{"formula": "HgBaAsH", "sg": "P4/nmm", "xc": "LDA", "cell volume per atom [Å3/atom]": 20.7}
{"formula": "SnCu2BaS2Se2", "sg": "C2", "xc": "PBEsol", "reciprocal of the direction-averaged inverse hole effective mass [m_e]": 0.669}
{"formula": "VCuAl", "sg": "I4mm", "case": "on the lattice of TaCuAl", "xc": "r2SCAN", "average nearest-neighbor distance ⟨dNN⟩ [Å]": 2.643, "average V-site bond length (12 nearest neighbors) [Å]": 2.778}
{"formula": "BaWO4", "sg": "P21/m", "xc": "PBEsol", "ΔEf [eV/atom]": -2.65, "experiment": "BaWO4 (I41/a): formation enthalpy = -407.7 kcal/mol (298 K)"}
{"formula": "Zr6CoSe2", "sg": "P-62m", "xc": "PBEsol", "remark": "without LO-TO splitting", "maximum zone-center phonon frequency (no LO-TO splitting) [cm⁻¹]": 238}
{"formula": "AlInWO6", "sg": "P312", "case": "-2% biaxial strain in the (10-10) plane", "xc": "PET-OMat-S (machine-learned potential)", "cell volume per atom [Å3/atom]": 10.7}
{"formula": "ordered Cd0.2Hg0.8Se0.6Te0.4", "sg": "Imm2", "case": "(001) plane strained biaxially by -0.8%", "xc": "Stillinger-Weber (force field)", "remark": "without LO-TO splitting", "maximum zone-center phonon frequency (no LO-TO splitting) [cm⁻¹]": 234}
{"formula": "AlMn2B2 MAB phase", "case": "(001) plane strained biaxially by +3%", "xc": "LDA", "near-Fermi-level density of states (DOS, window half-width ≈ 0.2 eV) [states/eV per atom]": 0.666, "spin polarization near EF [%]": 10.87, "maximum local spin moment [Bohr magnetons]": 0.474, "experiment": "unstrained AlMn2B2 (Cmmm): ordered moment = 0.71 μB (for Mn, 1.6 K, neutron powder diffraction)"}
{"formula": "WHf2N3", "sg": "I4/mmm", "xc": "OFR2", "near-Fermi-level density of states (DOS, window half-width ≈ 0.2 eV) [states/eV per atom]": 0.415}
{"formula": "SiC", "sg": "Cmmm", "case": "at 2 GPa", "xc": "r²SCAN+D3(BJ)", "d_max from C to its first coordination shell [Å]": 1.368, "relative volume variation [%]": -1.807}
{"formula": "AlB2-type ScB2", "sg": "P6/mmm", "case": "-1.5% uniaxial strain along [0001]", "xc": "LDA", "minimum optical phonon frequency ω_min at the Γ point (imaginary modes negative) [cm⁻¹]": 445.3}
{"formula": "Sn2GeC9", "sg": "P3m1", "xc": "r2SCAN", "ΔEf [eV/atom]": 0.98}
{"formula": "SnHfSe4", "sg": "C2/m", "xc": "r²SCAN+D3(BJ)", "remark": "without LO-TO splitting", "maximum zone-center phonon frequency (no LO-TO splitting) [cm⁻¹]": 236}
{"formula": "Hf2ZrTi3N6", "sg": "C2/m", "case": "-0.8% uniaxial strain along [100]", "xc": "HSE03+SOC", "calculated Eg [eV]": 0.00}
{"formula": "NiPtGeSi", "sg": "Pmm2", "case": "P = 7.5 GPa", "xc": "SevenNet-0 (machine-learned potential)", "minimum optical phonon frequency ω_min at the Γ point (imaginary modes negative) [cm⁻¹]": 109.3}
{"formula": "ZrSe2I2", "sg": "C2/m", "xc": "rVV10", "reciprocal of the direction-averaged inverse hole effective mass [m_e]": 1.183, "G_VRH [GPa]": 10.56, "aggregate Young's modulus Y (VRH) [GPa]": 27.07, "Poisson's ratio from the Hill-averaged bulk and shear moduli": 0.282}
{"formula": "YScIn2N4", "sg": "P2/m", "case": "+1.2% biaxial strain in the (001) plane", "xc": "r2SCAN", "d_max from N to its first coordination shell [Å]": 2.408, "relative change in the (001) interplanar spacing [%]": -0.602}
{"formula": "Na2Cs2OIBr", "sg": "I4mm", "xc": "HSE06", "calculated direct gap Eg,dir [eV]": 2.788}
{"formula": "Ba2In2O5", "sg": "Ima2", "xc": "vdW-DF2", "calculated direct gap Eg,dir [eV]": 1.001, "experiment": "optical gap = 2.94 eV (at an unstated temperature, by diffuse reflectance spectroscopy, on a polycrystal)"}
{"formula": "TiSrF6", "sg": "R-3m", "case": "(0001) plane strained biaxially by -0.75%", "xc": "HSE06", "calculated Eg [eV]": 6.56}
{"formula": "GaRu8", "sg": "I4/mmm", "case": "using the Cu8Ga cell parameters", "xc": "PBEsol", "remark": "without LO-TO splitting", "maximum zone-center phonon frequency (no LO-TO splitting) [cm⁻¹]": 342}
{"formula": "Ag4S3O3", "sg": "P1", "case": "(100) plane strained biaxially by -2%", "xc": "r2SCAN", "a [Å]": 4.363, "b [Å]": 5.823, "c-axis lattice parameter [Å]": 7.181, "volumetric mass density [g/cm^3]": 5.710, "average nearest-neighbor distance ⟨dNN⟩ [Å]": 2.112, "shortest Ag–neighbor distance in the first coordination shell [Å]": 1.988}
{"formula": "Al5ScN6", "sg": "P31m", "xc": "MVS", "calculated Eg [eV]": 4.57}
{"formula": "α-As2Te3", "sg": "C2/m", "case": "-4.5% uniaxial strain along [001]", "xc": "r²SCAN+D3(BJ)", "strain energy [meV/atom]": 7.041, "stress along the uniaxial loading direction (positive for tension) [GPa]": -1.698}
{"formula": "AgNi4", "sg": "R-3m", "case": "using the Pd4Ag cell parameters", "xc": "HISS", "calculated Eg [eV]": 0.00}
{"formula": "ScRhTe", "sg": "F-43m", "xc": "HSE06", "calculated direct gap Eg,dir [eV]": 0.999}
{"formula": "ordered Mg0.5Hg0.5Se", "sg": "R-3m", "xc": "LDA", "ΔEf [eV/atom]": -0.56}
{"formula": "YTeBr", "sg": "Pmmn", "xc": "rVV10", "electron band mass [m_e]": 1.01}
{"formula": "Hf3W2", "sg": "R-3m", "xc": "HSE06", "remark": "without LO-TO splitting", "maximum zone-center phonon frequency (no LO-TO splitting) [cm⁻¹]": 204}
{"formula": "In2Mn", "sg": "P4/mmm", "xc": "r²SCAN+SOC", "net magnetization [μ_B/atom]": 1.14}
{"formula": "CdAg2GeSe2S2", "sg": "C2", "xc": "PBEsol", "cell volume per atom [Å3/atom]": 23.9}
{"formula": "AlNi2", "sg": "I4/mmm", "xc": "HSE06", "calculated Eg [eV]": 0.00}